compound  lab value  functional  static dielectric constant
B1 AgCl  static permittivity 11.15 (295 K)  DFT (PBE)  14.9